Simulation summary

crystal  symmetry  case  theory  remark  result  observed
MnCaF4  No. 140  under biaxial strain of +2.4% in the (001) plane  r²SCANh  -  largest atomic spin magnetic moment 4.236 Bohr magnetons  -
Al4Ni3YO12  No. 204  -  PBE+U  -  largest atomic spin magnetic moment 1.220 Bohr magnetons  -
Mn2Ba5SbO10  No. 139  -  r²SCAN  -  largest atomic spin magnetic moment 3.520 Bohr magnetons  -
TaPb2FeO6  No. 225  under biaxial strain of +1% in the (111) plane  WC  doubtful  largest atomic spin magnetic moment 3.990 Bohr magnetons  unstrained TaPb2FeO6 (alloy, R3m): ordered moment 3.08 μB (for Fe, 10 K, neutron powder diffraction)
Mn4NiFeO8  No. 1  -  r²SCAN  -  largest atomic spin magnetic moment 4.320 Bohr magnetons  -
CrNaSe2  No. 166  -  HSE  -  largest atomic spin magnetic moment 3.145 Bohr magnetons  ordered moment 2.36 μB (for Cr, powder neutron diffraction)
LiCr2Te2O10  C2/m  -  PBE+U  -  largest atomic spin magnetic moment 2.750 Bohr magnetons  -
FeTiLa2O6  No. 123  -  GGA-PBEsol  doubtful  largest atomic spin magnetic moment 1.364 Bohr magnetons  -
VFe2As3O12  No. 35  -  r²SCAN  -  largest atomic spin magnetic moment 4.110 Bohr magnetons  -
Pb2FeNbO6  Pmm2  spins alternating (010) planes  PBEsol+U  -  largest atomic spin magnetic moment 4.173 Bohr magnetons  PbFe0.5Nb0.5O3 (alloy, rhombohedral perovskite, R3): ordered moment 0.8 μB (polycrystal, for Fe, 77 K, neutron diffraction)
SbFeO3  No. 161  under biaxial strain of +0.5% in the (0001) plane  revTPSS  -  largest atomic spin magnetic moment 3.764 Bohr magnetons  -
WMnSb2  No. 164  pressure: 6 GPa  LAK  -  largest atomic spin magnetic moment 3.176 Bohr magnetons  -
HCrO2  No. 6  -  vdW-DF-C09  -  largest atomic spin magnetic moment 2.587 Bohr magnetons  -
yavapaiite-type MoBaP2O8  -  -  revTPSS  -  largest atomic spin magnetic moment 1.684 Bohr magnetons  ordered moment 1.42 μB (for Mo, with a calculated covalent form factor, at 1.5 K, by neutron diffraction, on a powder)
La2FeAlO6  R-3  -  GGA-PBEsol  -  largest atomic spin magnetic moment 0.879 Bohr magnetons  -
V2MnNiO7  No. 5  -  LDA  -  largest atomic spin magnetic moment 3.966 Bohr magnetons  -
VTlO3  No. 57  -  PBE+U  -  largest atomic spin magnetic moment 0.000 Bohr magnetons  -
VOF  No. 166  -  LDA  -  largest atomic spin magnetic moment 1.901 Bohr magnetons; total-energy difference E − E_R-3 -3.27 meV per atom  -
CuCl2  -  2D sheet, uniaxial strain of +3% in the sheet plane, transverse to the shortest primitive vector  WC  -  largest atomic spin magnetic moment 0.057 Bohr magnetons  -
Ni2MnSeO6  No. 146  -  r²SCAN  -  largest atomic spin magnetic moment 4.490 Bohr magnetons  -
CuAl2O4  Fd-3m  -  GGA-PBEsol  -  largest atomic spin magnetic moment 0.635 Bohr magnetons  -
KEuHfMoO6  F-43m  -  LAK  -  largest atomic spin magnetic moment 6.403 Bohr magnetons  -
Sn2Ga7Mn2Mg  No. 15  -  GGA-PBE  -  largest atomic spin magnetic moment 2.100 Bohr magnetons  -
CuAlCr4S8  F-43m  +1% uniaxial strain along [111]  GGA-PBE  -  largest atomic spin magnetic moment 2.906 Bohr magnetons; strain-induced change in total energy 0.622 meV per atom; uniaxial tensile stress (negative in compression) 1.232 GPa  unstrained CuAlCr4S8 (F-43m): ordered moment 2.2 μB (for Cr, 2 K, powder neutron diffraction)